Ag2CdI4 in I-42m, +1.2% biaxial strain in the (100) plane by HISS => calculated minimum direct band gap 3.369 eV, E<sub>strain</sub> 0.465 meV atom⁻¹, avg. in-plane stress (+ = tension) 0.156 GPa
ZrNbGe<sub>2</sub>Sb<sub>2</sub> in P4mm by MACE-MPA-0 (machine-learned potential) => lowest zone-centre optic mode frequency (negative when imaginary) 100.4 1/cm
Mn in R-3m, at 5 GPa by rev-vdW-DF2 => atomic volume 10.3 Å³/atom [measured: Mn (I-43m) at ambient pressure: volume = 12.21 Å³/atom (298 K, diffraction)]
LiVPd2 in P4/mmm by DFT-PBEsol => orientationally averaged ρλ figure of merit 7.539 10⁻¹⁶ Ω m², basal-plane resistivity scaling figure of merit (ρ<sub>0λ</sub>) 7.450 10⁻¹⁶ Ω m², product of resistivity and electron mean free path along the c direction 7.724 10⁻¹⁶ Ω m², Poisson's ratio (Voigt–Reuss–Hill average) 0.257, polycrystalline longitudinal elastic wave velocity v<sub>l</sub> 4.544 km s⁻¹, speed of sound (shear waves, polycrystal) 2.598 km s⁻¹
ordered Ga<sub>0.25</sub>Al<sub>0.75</sub>N in P3m1 by DFT-PBEsol => lowest zone-centre optic mode frequency (negative when imaginary) 129.7 1/cm, isotropic average of the lattice thermal conductivity tensor at 300 K 145.6 W/(m K), lattice thermal conductivity κ<sub>⊥</sub> (normal to c) at 300 K 178.9 W/(m K), κ<sub>L</sub>,c(300 K) 78.82 W/(m K), orientation-averaged phonon thermal conductivity at 300 K for isotopically pure material 151.0 W/(m K)
MgZn<sub>2</sub>SSe<sub>2</sub> in Immm by PET-MAD-S 1.6 (machine-learned potential) => atomic volume 18.5 Å³/atom
2H-YCuO2 in P63/mmc by DFT (r2SCAN) => C<sub>33</sub> 289.6 GPa, C<sub>44</sub> 13.90 GPa, Poisson's ratio (Voigt–Reuss–Hill average) 0.371
ScZn<sub>2</sub>SbO<sub>6</sub> in R3, +1.2% axial strain in the [0001] direction by DD-RSH-CAM => calculated bandgap energy 5.90 eV
In<sub>2</sub>GaN<sub>2</sub>As in P3m1 by SCAN => DOS near E<sub>F</sub> (about ±0.2 eV) 0.083 states/eV per atom
Rb2MoI4Br2 in I4/mmm by AM05 => DOS near E<sub>F</sub> (about ±0.2 eV) 0.627 states/eV per atom, electron spin polarization in an energy window around E<sub>F</sub> 99.97 %, maximum atom-resolved spin moment 1.702 μ_B
ordered Mg<sub>0.5</sub>Zn<sub>0.5</sub>BeSeS in P2 by DFT (r2SCAN) => direction-averaged optical dielectric constant 5.120, directionally averaged long-wavelength refractive index 2.263
Ti<sub>3</sub>VC<sub>2</sub>N<sub>2</sub> in P4mm by hybrid DFT (HSE06) (remark: doubtful: it includes the strain energy of another functional's geometry) => heat of formation -1.33 eV/atom
Sn<sub>3</sub>Ge<sub>4</sub>S<sub>3</sub>Se<sub>4</sub> in R3m by DFT-PBEsol => heat of formation -0.33 eV/atom
Nb<sub>2</sub>Mo<sub>2</sub>CN<sub>3</sub> in P3m1 by DFT-PBEsol => lowest zone-centre optic mode frequency (negative when imaginary) 139.6 1/cm, phonon-limited basal-plane resistivity at 300 K 12.05 micro-ohm cm, c-axis resistivity due to electron-phonon scattering at 300 K 60.86 micro-ohm cm, EPC constant λ 0.346, electronic mean free path at T = 300 K 9.027 nm
Cu<sub>2</sub>ScInS<sub>3</sub>Te in P1 by DFT (r2SCAN) (remark: doubtful: the cell and its end members may not have kept one structure) => ΔE<sub>mix</sub> vs. C2 Cu<sub>2</sub>In<sub>2</sub>S<sub>3</sub>Te and C2 Cu<sub>2</sub>Sc<sub>2</sub>S<sub>3</sub>Te 33.58 meV atom⁻¹
Ba<sub>2</sub>RuZnO<sub>6</sub> in Fm-3m, [111] axis strained by +2%, remaining dimensions unchanged by PBEsol+SOC (remark: not the ground state) => DOS near E<sub>F</sub> (about ±0.2 eV) 0.524 states/eV per atom, maximum atom-resolved spin moment 1.189 μ_B, largest orbital moment magnitude on any atom 0.062 μ_B